TiNbRu₂ (P4/mmm) by PBE (remark: without LO-TO splitting) -> top zone-centre optical mode 289 cm^-1
Hg2SeTe (R3m), on the lattice of Cd2SeTe by PBE+D4 (remark: without LO-TO splitting) -> top zone-centre optical mode 164 cm^-1
β-Ta (P4₂/mnm), uniaxial strain ∥ [001]: -1% by PBEsol -> cell parameter a 10.15 angstrom, c lattice constant 5.228 angstrom, crystal density 16.72 g/cm³, avg. NN distance r_NN 2.699 angstrom, shortest Ta nearest-neighbour distance 2.608 angstrom, maximum distance from Ta to its first-shell neighbors 3.331 angstrom [experiment: unstrained Ta (tetragonal beta-uranium type, P42/mnm): a = 10.194, c = 5.313 Å (X-ray diffraction); unstrained Ta (β, P42/mnm): density 16.326 g/cm³]
CuAu-I AlGaAs₂ by PBEsol -> volume 22.8 Å³ per atom
In₃AlSb₄ (P3m1) by PBEsol -> theoretical energy gap 0.00 eV
Tl₂TeCl₆ (Fm-3m), uniaxial strain ∥ [001]: -1% by PET-MAD-S 1.6 (machine-learned potential) -> volume 28.8 Å³ per atom [experiment: unstrained Tl2TeCl6 (Fm-3m): volume 28.68 Å³/atom (diffraction)]
InAlN₂ (Pmn2₁), at 6 gigapascals by PBE -> maximum distance from In to its first-shell neighbors 2.169 angstrom, dilatation ΔV/V -3.617 %
Nb₅CN₄ (R-3m), in the Hf₅CN₄ lattice by PBE -> avg. NN distance r_NN 2.253 angstrom, avg. NN distance at the Nb site (6 neighbors) 2.281 angstrom
NaLiCl2 (R-3m) by PBE -> lowest zone-centre optic mode frequency (negative when imaginary) 105.9 cm^-1, ⟨ε_∞⟩ 2.693, zero-frequency electronic refractive index (directional average) 1.641, linear birefringence (e-ray index minus o-ray index) -0.003
TaPtS₄ (P2/m) by RPBE -> mean density of states in a window of roughly ±0.2 eV centred on E_F 0.560 states/eV per atom
Al₄Zr₂C₅ (R-3m), +1.5% biaxial strain in (0001), no Poisson relaxation by TPSS -> mean density of states in a window of roughly ±0.4 eV centred on E_F 0.170 states/eV per atom
Sn2ZnS3 (P-3m1) by PET-OMAD-S (machine-learned potential) -> volume 20.7 Å³ per atom